PBEsol predicts that Ba2Bi2O7 (space group Imma) has an average volume per atom of 16 Å³ per atom. r2SCAN gives PdSiTe (space group Pca21) an average volume per atom of 20 Å³ per atom. PBEsol predicts that Ag9Cu (space group C2/m) (+1% strain applied along the [001] axis) has an average volume per atom of 16 Å³ per atom. PBEsol gives MgGa (space group C2/m) (+0.8% strain applied along the [001] axis) an average volume per atom of 19 Å³ per atom. Measurements on unstrained MgGa (I41/a) find a volume of 19.16 Å³/atom (diffraction). HSE06 predicts that W3Au (space group Pm-3n) (+0.8% strain applied along the [111] axis) has an average volume per atom of 16 Å³ per atom. r2SCAN predicts that TiWAl6 (space group C2/m) (+0.5% strain applied along the [100] axis) has an average volume per atom of 15 Å³ per atom. OFR2 gives ε-dititanium nitride (space group P42/mnm) (-3% strain applied along the [001] axis) an average volume per atom of 12 Å³ per atom. As measured, unstrained Ti2N (P42/mnm) has a volume of 12.37 Å³/atom (diffraction). HSE06 gives Pt2Al (space group P63/mmc) an average volume per atom of 15 Å³ per atom. PBEsol predicts that Ni9AuSn2 (space group P4/mmm) has an average volume per atom of 12 Å³ per atom. OFR2 gives YSc2InN (space group P4/mmm) (+3% biaxial strain in the (100) plane) an average volume per atom of 20 Å³ per atom. r2SCAN gives Sn2C (space group Fm-3m) an average volume per atom of 21 Å³ per atom. r2SCAN gives Ba4Sn3Ge9 (space group Cm) an average volume per atom of 27 Å³ per atom. HSE06 predicts that KNiO6I (space group P312) has an average volume per atom of 14 Å³ per atom. vdW-DF3-opt2 predicts that ZnAu2Ga (space group P63/mmc) (pressurized to 7.5 GPa) has an average volume per atom of 17 Å³ per atom. PBEsol predicts that MnPtPdZn (space group F-43m) (pressurized to 4 GPa) has an average volume per atom of 14 Å³ per atom. PBEsol gives Mg7CuO8 (space group R-3m) an average volume per atom of 9 Å³ per atom. PBEsol gives Mg3Hg4Se2Te5 (space group R3m) (-0.8% strain applied along the [0001] axis) an average volume per atom of 32 Å³ per atom. PBEsol gives Pb2Te3 (space group C2/c) an average volume per atom of 33 Å³ per atom. SCAN+rVV10 gives scandium monotelluride (space group P63/mmc) (biaxial ε∥ = +0.75%, (10-10) plane) an average volume per atom of 25 Å³ per atom. Experiment gives unstrained ScTe (P63/mmc) a volume of 24.71 Å³/atom (293 K, diffraction). rev-vdW-DF2 gives Bi3S4 (space group C2/m) an average volume per atom of 26 Å³ per atom. PBEsol gives Mg2Pt4B (space group Cmmm) an average volume per atom of 15 Å³ per atom. r2SCAN predicts that MnCoPd2Ni8 (space group P-1) (biaxial ε∥ = +2.4%, (001) plane) has an average volume per atom of 12 Å³ per atom. PBEsol predicts that TiTaRe3 (space group Fmm2) (biaxial ε∥ = -1.2%, (001) plane) has an average volume per atom of 15 Å³ per atom. HSE12 gives HfTiNbPb (space group P4mm) an average volume per atom of 20 Å³ per atom.